Within DFT-PBE, MgCr2Se4 in Fd-3m (at 5 GPa) is found to have a Voigt–Reuss–Hill shear modulus of 21.63 GPa, a Young's modulus (Voigt–Reuss–Hill average) of 59.96 GPa, a C11 of 102.7 GPa, a C12 of 80.34 GPa, a C44 of 33.53 GPa and a maximum local spin moment of 2.949 Bohr magnetons.

tetragonal Ga2InAs2Sb in I-4m2 was studied in DFT-PBEsol, where its Voigt–Reuss–Hill shear modulus equals 31.65 GPa, its Young's modulus (Voigt–Reuss–Hill average) equals 80.25 GPa, its C11 equals 104.3 GPa, its C12 equals 24.74 GPa, its C13 equals 43.02 GPa and its C33 equals 87.80 GPa.

2H-indium arsenide was studied in CHGNet 0.3.0 (machine-learned potential), where its Voigt–Reuss–Hill shear modulus equals 5.17 GPa, its Young's modulus (Voigt–Reuss–Hill average) equals 14.74 GPa, its C11 equals 40.58 GPa, its C12 equals 29.83 GPa, its C13 equals 27.11 GPa and its C33 equals 45.66 GPa. Experimentally, InAs (F-43m) has a shear modulus of 29.5 GPa (isotropic average of measured elastic constants) and a Young's modulus of 74 GPa.

rock-salt scandium nitride in Fm-3m was studied in DFT-PBE, where its Voigt–Reuss–Hill shear modulus equals 155.0 GPa, its Young's modulus (Voigt–Reuss–Hill average) equals 369.2 GPa, its C11 equals 386.8 GPa, its C12 equals 104.9 GPa, its C44 equals 165.2 GPa and its ν_H equals 0.191.

Within DFT-PBE, rhombohedral TiZnCS in R3m is found to have a Voigt–Reuss–Hill shear modulus of 27.66 GPa, a Young's modulus (Voigt–Reuss–Hill average) of 72.27 GPa, a C11 of 122.6 GPa, a C12 of 46.80 GPa and a C13 of 31.43 GPa.

Within PET-OMAD-S+D3(BJ) (machine-learned potential), AgAlSSe in R3m is found to have a Voigt–Reuss–Hill shear modulus of 10.68 GPa, a Young's modulus (Voigt–Reuss–Hill average) of 30.39 GPa, a C11 of 85.71 GPa, a C12 of 59.14 GPa, a C13 of 53.80 GPa and a C33 of 82.63 GPa.

Na6CdI8 in Fm-3m was studied in PBE+D3, where its Voigt–Reuss–Hill shear modulus equals 9.12 GPa, its Young's modulus (Voigt–Reuss–Hill average) equals 22.88 GPa, its C11 equals 33.67 GPa, its C12 equals 6.48 GPa and its C44 equals 6.94 GPa.

Within DFT-PBE, tetragonal silicon diselenide (SiSe2) in I-42d is found to have a Voigt–Reuss–Hill shear modulus of 14.29 GPa, a Young's modulus (Voigt–Reuss–Hill average) of 34.38 GPa, a C11 of 38.65 GPa, a C12 of -1.62 GPa and a C13 of 17.76 GPa.

cubic NiFeCr6 in Pm-3 was studied in SevenNet-l3i5 (machine-learned potential), where its Voigt–Reuss–Hill shear modulus equals 68.18 GPa, its Young's modulus (Voigt–Reuss–Hill average) equals 186.6 GPa, its C11 equals 346.9 GPa, its C12 equals 181.3 GPa, its C44 equals 59.86 GPa and its ν_H equals 0.368.

trigonal AlGaIn2O4 in P-3m1 was studied in DFT-PBE (remark: doubtful), where its Voigt–Reuss–Hill shear modulus equals 75.50 GPa, its Young's modulus (Voigt–Reuss–Hill average) equals 191.2 GPa, its C11 equals 258.1 GPa, its C12 equals 85.99 GPa, its C13 equals 43.03 GPa and its C33 equals 372.2 GPa.

L12 FePd3 was studied in MACE-MPA-0 (machine-learned potential), where its Voigt–Reuss–Hill shear modulus equals 80.30 GPa, its Young's modulus (Voigt–Reuss–Hill average) equals 208.4 GPa, its C11 equals 237.5 GPa, its C12 equals 138.3 GPa, its C44 equals 110.9 GPa and its ν_H equals 0.297. In experiments on FePd3 (Pm-3m), the C11 is 206 GPa (L12 ordered (Cu3Au type), 80 K) and the C44 is 90 GPa (L12 ordered (Cu3Au type), 80 K).

Within PET-OMAD-S (machine-learned potential), tetragonal AlGa2NAs2 in I-4m2 is found to have a Voigt–Reuss–Hill shear modulus of 42.24 GPa, a Young's modulus (Voigt–Reuss–Hill average) of 109.3 GPa, a C11 of 153.7 GPa, a C12 of 43.61 GPa, a C13 of 70.59 GPa and a C33 of 120.6 GPa.

hexagonal B2NP in P-6m2 was studied in DFT (LDA), where its Voigt–Reuss–Hill shear modulus equals 47.82 GPa, its Young's modulus (Voigt–Reuss–Hill average) equals 123.0 GPa, its C11 equals 475.0 GPa, its C12 equals 243.5 GPa, its C13 equals 1.60 GPa and its C33 equals 30.51 GPa.

Within MACE-MPA-0 (machine-learned potential), cubic Fe2Ni in Fm-3m is found to have a Voigt–Reuss–Hill shear modulus of 15.91 GPa, a Young's modulus (Voigt–Reuss–Hill average) of 45.68 GPa, a C11 of 148.6 GPa, a C12 of 104.0 GPa and a C44 of 12.65 GPa.

monoclinic AlSc4N5 in C2/m was studied in DFT-PBE, where its Voigt–Reuss–Hill shear modulus equals 147.6 GPa, its Young's modulus (Voigt–Reuss–Hill average) equals 356.3 GPa, its ν_H equals 0.207, its isotropic aggregate V_P equals 9.765 km/s and its transverse elastic wave velocity in the polycrystal equals 5.934 km/s.

SnSi7 in P-4m2 (on the lattice of GeSi7) was studied in GFN1-xTB (tight binding), where its Voigt–Reuss–Hill shear modulus equals 35.27 GPa, its Young's modulus (Voigt–Reuss–Hill average) equals 94.65 GPa, its C11 equals 157.3 GPa, its C12 equals 58.48 GPa, its C13 equals 82.32 GPa and its C33 equals 137.1 GPa.

rock-salt tin monoselenide in Fm-3m was studied in DFT-PBE, where its Voigt–Reuss–Hill shear modulus equals 29.22 GPa, its Young's modulus (Voigt–Reuss–Hill average) equals 73.04 GPa, its C11 equals 123.5 GPa, its C12 equals 11.24 GPa, its C44 equals 18.26 GPa and its ν_H equals 0.250. Experimentally, SnSe (Pnma) has a Poisson's ratio of 0.37 (ultrasonic pulse echo). Experimentally, SnSe (α, Pnma) has a shear modulus of 16 GPa and a Young's modulus of 39 GPa.

L12 AuCu3 (at the lattice parameters of Co3Au) was studied in EAM (force field), where its Voigt–Reuss–Hill shear modulus equals 33.95 GPa, its Young's modulus (Voigt–Reuss–Hill average) equals 91.99 GPa, its C11 equals 124.2 GPa, its C12 equals 96.37 GPa, its C44 equals 60.75 GPa and its ν_H equals 0.355. Experimentally, unstrained AuCu3 (L1_2, Pm-3m) has a C44 of 68 GPa (single crystal, 298 K). Experimentally, unstrained AuCu3 (fcc, Fm-3m) has a Young's modulus of 114.74 GPa (polycrystal). Experimentally, unstrained AuCu3 (fcc, Pm-3m) has a C11 of 190.7 GPa (single crystal, ordered) and a C12 of 138.3 GPa (single crystal, ordered).

tetragonal AlCuPtRu2 in I4mm was studied in SevenNet-l3i5 (machine-learned potential), where its Voigt–Reuss–Hill shear modulus equals 69.30 GPa, its Young's modulus (Voigt–Reuss–Hill average) equals 192.4 GPa, its C11 equals 349.6 GPa, its C12 equals 271.6 GPa, its C13 equals 253.1 GPa and its C33 equals 327.2 GPa.

Heusler GaMnCo2 was studied in PET-OMat-S (machine-learned potential), where its Voigt–Reuss–Hill shear modulus equals 101.1 GPa, its Young's modulus (Voigt–Reuss–Hill average) equals 258.9 GPa, its C11 equals 276.2 GPa, its C12 equals 156.4 GPa, its C44 equals 143.6 GPa and its ν_H equals 0.280.

Cs2TaNbO6 in P4/mmm was studied in DFT (r2SCAN), where its Voigt–Reuss–Hill shear modulus equals 127.2 GPa, its Young's modulus (Voigt–Reuss–Hill average) equals 311.4 GPa, its C11 equals 366.2 GPa, its C12 equals 99.70 GPa and its C13 equals 99.53 GPa.

calcite-type magnesium carbonate was studied in MACE-MPA-0 (machine-learned potential), where its Voigt–Reuss–Hill shear modulus equals 60.32 GPa, its Young's modulus (Voigt–Reuss–Hill average) equals 152.4 GPa, its ν_H equals 0.263, its isotropic aggregate V_P equals 8.044 km/s, its transverse elastic wave velocity in the polycrystal equals 4.562 km/s and its Debye temperature derived from elastic moduli equals 709.1 K. Experimentally, MgCO3 (R-3c) has a shear modulus of 68 GPa (magnesite), a Young's modulus of 169.7 GPa (magnesite), a Poisson's ratio of 0.247 (magnesite), a longitudinal speed of sound of 8.241 km/s (calcite type, 298 K, Hill average from measured single-crystal stiffnesses, ultrasonic pulse), a transverse speed of sound of 4.75 km/s (magnesite) and a Debye temperature of 746.8 K (single crystal, 298 K, from elastic constants, Hill average from single-crystal elastic constants, ultrasonic pulse).

Within PET-OMat-S (machine-learned potential), monoclinic Cu2Li3SbO6 in C2/m is found to have a Voigt–Reuss–Hill shear modulus of 47.45 GPa, a Young's modulus (Voigt–Reuss–Hill average) of 120.8 GPa, a ν_H of 0.274, an isotropic aggregate V_P of 5.504 km/s, a transverse elastic wave velocity in the polycrystal of 3.072 km/s and a Debye temperature derived from elastic moduli of 471.6 K.

Within SevenNet-0 (machine-learned potential), rhombohedral Zn3Mg2O5 in R3m is found to have a Voigt–Reuss–Hill shear modulus of 41.48 GPa, a Young's modulus (Voigt–Reuss–Hill average) of 111.8 GPa, a C11 of 198.2 GPa, a C12 of 94.02 GPa, a C13 of 77.28 GPa and a C33 of 210.7 GPa.